DFT results

With DFT-r2SCAN, we obtain for NaCl-type tin selenide a V/N of 27.1 A^3/atom. Experimentally, it has a volume of 27.27 Å³/atom (diffraction).